formula & space group & system & method & remark & result & observed \\
\hline
tetragonal BTO & - & +0.8% isotropic strain within the (100) plane & GGA-PBEsol & - & lattice parameter c 4.077 Å; calculated density 6.055 g/cm^3; average nearest-neighbour interatomic distance 2.082 Å; minimum distance from Ba to its nearest neighbors 2.774 Å; maximum distance from Ba to its first-shell neighbors 2.921 Å; strain component in the direction normal to (100) -0.529 % & unstrained BaTiO3 (tetragonal perovskite type, P4mm): a = 3.989, c = 4.029 Å; unstrained BaTiO3 (tetragonal, P4mm): density 6.02 g/cm³ (calculated from crystal structure) \\
Al2SeS & R3m & - & PBE+D3(BJ) & doubtful & lattice parameter c 24.00 Å & - \\
manganese(II) telluride & I-4m2, no. 119 & under 3 GPa & GGA-PBEsol & doubtful & lattice parameter c 5.839 Å & - \\
In2PBi & R3m, no. 160 & -0.8% axial strain in the [11-20] direction & GGA-PBEsol & - & lattice parameter c 22.13 Å; calculated density 6.250 g/cm^3; average nearest-neighbour interatomic distance 2.640 Å; minimum distance from Bi to its nearest neighbors 2.825 Å; maximum distance from Bi to its first-shell neighbors 2.913 Å; mean ε_trans 0.282 % & - \\
33R-silicon carbide & - & -3% axial strain in the [11-20] direction & r²SCAN & - & lattice parameter c 83.23 Å; calculated density 3.298 g/cm^3; average nearest-neighbour interatomic distance 1.861 Å; minimum distance from C to its nearest neighbors 1.860 Å; maximum distance from C to its first-shell neighbors 1.890 Å; mean ε_trans 0.396 % & unstrained SiC (33R, R3m): a = 3.08, c = 83.1 Å; unstrained SiC (mixed 4H and 6H, P63mc): density 3.21 g/cm³ (ceramic, sintered with 1.5 wt% C added, about 0.6 wt% O in powder) \\
Sr2Cs5As3 & I4/mmm, no. 139 & +0.75% isotropic strain within the (100) plane & GGA-PBE & - & lattice parameter c 26.87 Å; calculated density 4.040 g/cm^3; average nearest-neighbour interatomic distance 3.592 Å; minimum distance from Cs to its nearest neighbors 3.776 Å; maximum distance from Cs to its first-shell neighbors 4.036 Å; strain component in the direction normal to (100) -0.626 % & - \\
alpha-iron disilicide & - & +1.5% axial strain in the [100] direction & GGA-PBE & - & lattice parameter c 5.140 Å; calculated density 4.861 g/cm^3; average nearest-neighbour interatomic distance 2.355 Å; minimum distance from Fe to its nearest neighbors 2.383 Å; maximum distance from Fe to its first-shell neighbors 2.383 Å; mean ε_trans -0.277 % & unstrained FeSi2 (ferdisilicite (tetragonal), P4/mmm): density 4.99 g/cm³; unstrained FeSi2 (α, P4/mmm): c = 5.134 Å \\
PbBaOS & R3m, no. 160 & - & GGA-PBE & doubtful & lattice parameter c 20.47 Å & - \\
nickeline (nickel arsenide) & P63/mmc, no. 194 & +2.25% axial strain in the [11-20] direction & GGA-PBE & - & lattice parameter c 5.021 Å; calculated density 7.582 g/cm^3; average nearest-neighbour interatomic distance 2.455 Å; minimum distance from As to its nearest neighbors 2.455 Å; maximum distance from As to its first-shell neighbors 2.467 Å; mean ε_trans -0.824 % & unstrained NiAs (niccolite, P63/mmc): a = 3.609, c = 5.019 Å; unstrained NiAs (nickeline, P63/mmc): density 7.79 g/cm³ \\
Al2CuAg & P4mm, no. 99 & +3% axial strain in the [100] direction & GGA-PBEsol & - & lattice parameter c 7.434 Å; calculated density 6.248 g/cm^3; average nearest-neighbour interatomic distance 2.656 Å; minimum distance from Ag to its nearest neighbors 2.742 Å; maximum distance from Ag to its first-shell neighbors 2.885 Å; mean ε_trans -1.069 % & - \\
wurtzite GaSb & P63mc & -1% biaxial strain in the (10-10) plane & GGA-PBEsol & - & lattice parameter c 7.026 Å; calculated density 5.651 g/cm^3; average nearest-neighbour interatomic distance 2.630 Å; minimum distance from Sb to its nearest neighbors 2.630 Å; maximum distance from Sb to its first-shell neighbors 2.638 Å; strain component in the direction normal to (10-10) 0.676 % & unstrained GaSb (cubic, F-43m): density 5.61 g/cm³ \\
ordered GeSe0.75Te0.25 & Pm, no. 6 & -3% isotropic strain within the (001) plane & r2SCAN+rVV10 & doubtful: two programs disagree under rev-vdW-DF2 & lattice parameter c 11.30 Å; maximum distance from Ge to its first-shell neighbors 2.790 Å; strain component in the direction normal to (001) 1.389 % & - \\
La2NiLiSb4 & P-4m2 & -1% biaxial strain in the (100) plane & GGA-PBE & - & lattice parameter c 10.02 Å; calculated density 6.945 g/cm^3; average nearest-neighbour interatomic distance 2.909 Å; minimum distance from Ni to its nearest neighbors 2.608 Å; maximum distance from Ni to its first-shell neighbors 2.626 Å; strain component in the direction normal to (100) 0.697 % & - \\
anti-NiAs-type niobium mononitride & - & -2% isotropic strain within the (10-10) plane & GGA-PBEsol & - & lattice parameter c 5.396 Å; calculated density 8.749 g/cm^3; average nearest-neighbour interatomic distance 2.165 Å; minimum distance from N to its nearest neighbors 2.165 Å; maximum distance from N to its first-shell neighbors 2.185 Å; strain component in the direction normal to (10-10) 1.341 % & unstrained NbN (B1 (NaCl), Fm-3m): density 8.43 g/cm³; unstrained NbN (δ', anti-NiAs type, P63/mmc): a = 2.967, c = 5.547 Å \\
tetragonal lead(II,IV) oxide & - & -2% axial strain in the [100] direction & GGA-PBEsol & - & lattice parameter c 6.660 Å; calculated density 8.789 g/cm^3; average nearest-neighbour interatomic distance 2.189 Å; minimum distance from O to its nearest neighbors 2.148 Å; maximum distance from O to its first-shell neighbors 2.345 Å; mean ε_trans 0.976 % & unstrained Pb3O4 (minium, P42/mbc): a = 8.815, c = 6.565 Å (298 K, X-ray diffraction), density 9100 kg/m³ \\
wurtzite GaN & P63mc & +2.4% biaxial strain in the (10-10) plane & GGA-PBE & - & lattice parameter c 5.370 Å; calculated density 5.711 g/cm^3; average nearest-neighbour interatomic distance 1.976 Å; minimum distance from Ga to its nearest neighbors 1.976 Å; maximum distance from Ga to its first-shell neighbors 2.011 Å; strain component in the direction normal to (10-10) -1.323 % & GaN (wurtzite, P63mc): a = 3.189, c = 5.186 Å (single crystal, 5e+19 carriers per cm³, 298 K, high-pressure grown platelets); unstrained GaN (P63mc): density 6.15 g/cm³ (298 K) \\
ordered Ba0.5Ca0.5Hf0.5Zr0.5O3 & I-4, no. 82 & -1% isotropic strain within the (100) plane & r²SCAN & - & lattice parameter c 8.261 Å; calculated density 6.616 g/cm^3; average nearest-neighbour interatomic distance 2.174 Å; minimum distance from Hf to its nearest neighbors 2.054 Å; maximum distance from Hf to its first-shell neighbors 2.078 Å; strain component in the direction normal to (100) 0.753 % & - \\
Sc2In & P63/mmc & -1.2% biaxial strain in the (10-10) plane & r²SCAN & - & lattice parameter c 6.213 Å; calculated density 4.981 g/cm^3; average nearest-neighbour interatomic distance 2.970 Å; minimum distance from In to its nearest neighbors 2.902 Å; maximum distance from In to its first-shell neighbors 3.342 Å; strain component in the direction normal to (10-10) 0.882 % & unstrained Sc2In (P63/mmc): a = 5.05, c = 6.3 Å (powder) \\
Al2NP & R3m, no. 160 & -0.5% axial strain in the [1-100] direction & r²SCAN & - & lattice parameter c 17.36 Å; calculated density 2.750 g/cm^3; average nearest-neighbour interatomic distance 2.022 Å; minimum distance from P to its nearest neighbors 2.242 Å; maximum distance from P to its first-shell neighbors 2.336 Å; mean ε_trans 0.120 % & - \\
TaNi2 & I4/mmm & +0.75% biaxial strain in the (100) plane & GGA-PBE & - & lattice parameter c 7.950 Å; calculated density 12.39 g/cm^3; average nearest-neighbour interatomic distance 2.602 Å; minimum distance from Ta to its nearest neighbors 2.602 Å; maximum distance from Ta to its first-shell neighbors 2.655 Å; strain component in the direction normal to (100) -1.002 % & unstrained TaNi2 (I4/mmm): a = 3.154, c = 7.905 Å (diffraction) \\
CABB & P4/mmm, no. 123 & +3% axial strain in the [100] direction & GGA-PBEsol & - & lattice parameter c 11.33 Å; calculated density 4.819 g/cm^3; average nearest-neighbour interatomic distance 2.982 Å; minimum distance from Ag to its nearest neighbors 2.790 Å; maximum distance from Ag to its first-shell neighbors 2.895 Å; mean ε_trans -0.691 % & - \\
ordered LiTa0.5Nb0.5O3 & R3, no. 146 & +1% isotropic strain within the (11-20) plane & GGA-PBE & - & lattice parameter c 14.10 Å; calculated density 5.792 g/cm^3; average nearest-neighbour interatomic distance 1.938 Å; minimum distance from Ta to its nearest neighbors 1.904 Å; maximum distance from Ta to its first-shell neighbors 2.149 Å; strain component in the direction normal to (11-20) -0.601 % & - \\
Bi3AlO6 & Cm & - & GGA-PBE & doubtful & lattice parameter c 7.452 Å & - \\
In2CuAgSe2S2 & P-4, no. 81 & +0.8% isotropic strain within the (100) plane & GGA-PBE & - & lattice parameter c 11.83 Å; calculated density 5.108 g/cm^3; average nearest-neighbour interatomic distance 2.462 Å; minimum distance from Se to its nearest neighbors 2.482 Å; maximum distance from Se to its first-shell neighbors 2.649 Å; strain component in the direction normal to (100) -1.136 % & - \\